1. InSc6N7 (space group Immm, No. 71), neutral antisite In on the Sc sublattice (site 3 of 3), 28-atom cell, from the pure elements: PET-OMat-S (machine-learned potential) ΔE_f 4.6 eV
2. SnC(11-20) surface (space group P3m1, No. 156), 5.4 Å film: MACE-MPA-0 (machine-learned potential) E_surf 0.7 J/m²
3. hcp Cd (space group P63/mmc), (0001) surface, 13.2 Å film: r²SCAN (remark: doubtful: it includes the strain energy of another functional's geometry) E_surf 0.2 J/m² [experiment: Cd (phase not stated): mean surface energy = 0.67 J/m² (573 K)]
4. Li4TiO4 (space group Cmcm), Sb substituting for Ti, 1 in 4: AM05 (remark: doubtful: it includes the strain energy of another functional's geometry) energy of substitution 6.9 eV
5. rock-salt ZrN(110) surface, 8.1 Å film: GGA-PBEsol mean distance to the closest neighbouring atom 2.170 Å, film thickness (nucleus to nucleus) 6.243 Å, shortest interatomic distance 2.137 Å
6. Ge5SiN8 (space group I-4, No. 82), substitutional Al on the Ge site (site 1 of 2), 1 in 10: GGA-PBEsol energy of substitution -1.3 eV
7. C, substitutional B atom in a sheet, 5.56% B: HSE03 computed HOMO-LUMO gap 0.000 eV
8. TeSeO6 (space group C2, No. 5), isolated sheet, 2 layers: LDA E_vac − E_CBM 6.8 eV
9. AlTiN2 (space group P3m1, No. 156): LDA (remark: doubtful: it includes the strain energy of another functional's geometry) enthalpy of formation -1.6 eV/atom
10. Fe2SrAs2(101) surface (space group I4/mmm, No. 139), 7.4 Å film: r²SCAN (remark: doubtful: it includes the strain energy of another functional's geometry) E_surf 1.4 J/m²
11. Al3AuLa (space group I4mm, No. 107), substitutional Zn on the Al site (4-fold site), 1 in 15: revPBE (remark: doubtful: it includes the strain energy of another functional's geometry) energy of substitution 0.3 eV
12. bcc In(111) surface, 15.1 Å film: r²SCAN electron work function 4.0 eV [experiment: In (I4/mmm): work function = 4.2 eV]
13. AlGa3Zn2O8 (space group R-3m, No. 166), neutral missing Zn atom, 28-atom cell, from the pure elements: MACE-MPA-0 (machine-learned potential) ΔE_f 6.1 eV
14. β-TaNO (space group P21/c), (001) surface, 7.7 Å film: PBE0@PBE E_vac − E_CBM 4.1 eV
15. Ba2LaSbO6 (space group C2/m), (010) surface, 9.1 Å film: GGA-PBEsol mean distance to the closest neighbouring atom 2.157 Å, film thickness (nucleus to nucleus) 8.486 Å, shortest interatomic distance 1.941 Å
16. CrTiC2 (space group R-3m, No. 166), neutral native C interstitial, 28-atom cell: GGA-PBEsol largest displacement of a host atom 0.508 Å
17. PbSi3C4 (space group P-43m): r²SCAN computed bandgap energy 2.4 eV
18. In3AsSb2 (space group P3m1), (11-20) surface, 4.5 Å film: GGA-PBEsol ionisation energy 4.9 eV
19. rock-salt RbH (space group Fm-3m), Na substituting for Rb, 1 in 27: GGA-PBEsol (remark: doubtful) energy of substitution 0.4 eV
20. wurtzite SiGe(11-20) surface, 7.8 Å film, hydrogen-capped: GGA-PBEsol surface energy γ relative to the bulk crystal and gas-phase H2 0.269 J/m²
21. Zn2HgCd2Te5 (space group Cm, No. 8): r²SCAN directionally averaged hole effective mass (harmonic mean) 0.192 m_0, ΔE_mix vs. Imm2 Cd3Zn2Te5 and Imm2 Hg3Zn2Te5 0.875 meV per atom
22. SnS2(001) surface (space group Fd-3m, No. 227), 10.4 Å film: r²SCAN ionisation energy 6.2 eV [experiment: SnS2 (2H polytype, hexagonal layered, P-3m1): ionisation energy = 6.44 eV (single crystal, (001) face, 300 K, XPS valence band and secondary electron cut-off)]
23. BiPbAu4 (space group F-43m, No. 216), neutral native Pb interstitial, 24-atom cell: GGA-PBE density of states within about 0.4 eV of the Fermi energy 0.304 states/eV per atom
24. CoP2(010) surface (space group P21/c, No. 14), 8.3 Å film: PET-MAD-S 1.6+D3(BJ) (machine-learned potential) E_surf 2.0 J/m²